DFT results

alpha-SnSe (Pnma, No. 62), +3.6% shear strain between [100] and [010]; HSE06; theoretical smallest direct gap 1.418 eV; median energy of the optical transitions 3.444 eV; vs measured: unstrained SnSe (orthorhombic (GeS-type, Pnma)): smallest direct gap = 1.07 eV (single crystal, 20 K, photoreflectance)
SrAu$_2$BiF$_8$ (P-1, No. 2); r2SCAN; formation energy -2.18 eV/atom
NaVCoP$_2$ (I-4m2, No. 119); r2SCAN; theoretical band gap 0.00 eV
Sr3CoN3 (Cmcm); N12; volume 17.3 Å³/atom
delafossite CuInO$_2$ (R-3m, No. 166), -1.5% uniaxial strain along [1-100], other dimensions held; LDA (remark: without LO-TO splitting); highest zone-center phonon frequency 687 cm-1; vs measured: unstrained CuInO2 (3-layer polytype, R-3m): highest zone-centre phonon = 678 cm⁻¹ (powder, Raman)
Y$_2$Pt$_4$ZnGa$_3$ (P-4m2, No. 115); LDA; density of states within about 0.2 eV of the Fermi level 0.438 states/eV per atom
MoB (I4$_1$/amd, No. 141), at 4 GPa; r2SCAN; lattice constant a 3.103 Å; lattice constant c 16.90 Å; density 8.717 g/cm³; mean distance to the nearest neighbour 2.081 Å; shortest distance from Mo to its first shell of neighbours 2.304 Å; longest distance from Mo to its first shell of neighbours 2.497 Å; vs measured: MoB (tetragonal, I41/amd) at ambient pressure: a = 3.11, c = 16.95 Å; MoB (α, tetragonal, I41/amd) at ambient pressure: density = 8.77 g/cm³
Ti$_2$Mo (C2/m, No. 12); PBEsol; volume 15.8 Å³/atom
BaPbRhGe$_2$ (I4mm, No. 107); HSE06; theoretical band gap 0.00 eV
BaCu$_2$O$_3$ (Cmmm, No. 65), +1% biaxial strain in the (001) plane; r2SCAN; density of states within about 0.2 eV of the Fermi level 0.300 states/eV per atom; energy relative to the unstrained cell 2.673 meV/atom; mean in-plane stress, positive in tension 3.094 GPa
epsilon-Bi$_2$O$_3$ (Pccn, No. 56); WC; theoretical smallest direct gap 2.271 eV; vs measured: Bi2O3 (β, tetragonal, P-421c): band gap = 2.58 eV
ZrZnSnAl (Pmmm, No. 47); PBEsol; formation energy -0.35 eV/atom
InAlPSb (P3m1, No. 156); SevenNet-0 (machine-learned potential); bulk modulus 50 GPa
Sn$_2$MnSe$_3$S$_3$ (Cm, No. 8); LDA; largest spin moment on one atom 2.893 μB
Co4Ga3Al (R-3m); HSE06; density of states within about 0.2 eV of the Fermi level 0.252 states/eV per atom
ordered Cs$_{0.75}$Na$_{0.25}$S (Immm, No. 71); r2SCAN; volume 35.1 Å³/atom
SiC (P3m1), -2% uniaxial strain along [1-100]; mBJ; theoretical band gap 2.44 eV; vs measured: unstrained SiC (4H, P63mc): band gap = 3.3 eV (approximate)
MgPtO3 (P6322); r2SCAN+D3(BJ); volume 11.3 Å³/atom
Sr8AuN4 (R-3m), +2.4% shear strain between [11-20] and [0001]; LDA; density of states within about 0.4 eV of the Fermi level 0.246 states/eV per atom; energy relative to the unstrained cell 0.491 meV/atom; shear stress 0.256 GPa
B2 PtTi (Pm-3m, No. 221), at 16 GPa; HSE06; volume 14.7 Å³/atom; vs measured: PtTi (Pm-3m) at ambient pressure: volume = 16.26 Å³/atom (diffraction)
W$_5$Te$_8$ (C2/m, No. 12), +1.5% uniaxial strain along [001]; PBEsol; volume 23.4 Å³/atom
CaCdOS (P6$_3$mc, No. 186); HSE06; theoretical smallest direct gap 2.896 eV
CuRhF$_6$ (R-3, No. 148); BEEF-vdW (remark: doubtful: the gap is so narrow that the bands may be crossed or inverted); theoretical band gap 0.10 eV
GdY3Cu2O8 (Amm2), +2% uniaxial strain along [010]; CHGNet 0.3.0 (machine-learned potential); energy relative to the unstrained cell 3.768 meV/atom; uniaxial stress, positive in tension 4.734 GPa
Ag$_7$Ge (Fm-3m, No. 225), -0.5% biaxial strain in the (001) plane; TPSS; density of states within about 0.2 eV of the Fermi level 0.278 states/eV per atom
Ag$_2$ScAlO$_4$ (R-3m, No. 166); mBJ; theoretical band gap 2.39 eV
Mn$_2$FePtNi$_2$ (P4mm, No. 99); PBEsol+SOC; net magnetic moment 1.94 μB/atom
C18H8N4Se2 (C2/m), at 1 GPa; r2SCAN+D3(BJ); volume 9.9 Å³/atom
HfRu$_6$Sn (P4/mmm, No. 123); mBEEF; density of states within about 0.2 eV of the Fermi level 1.274 states/eV per atom
α-cristobalite GeO2 (P41212), +3.6% shear strain between [100] and [001]; DD-PBE0; theoretical smallest direct gap 7.452 eV; vs measured: unstrained GeO2 (rutile, P42/mnm): band gap = 4.6 eV
Ti3MoC4 (I4/mmm); r2SCAN; lattice constant a 4.317 Å; lattice constant c 8.676 Å; density 5.906 g/cm³; mean distance to the nearest neighbour 2.152 Å
K3Ag2AuAs2 (P2/c); vdW-DF2 (remark: doubtful: it includes the strain energy of another functional's geometry); formation energy -0.48 eV/atom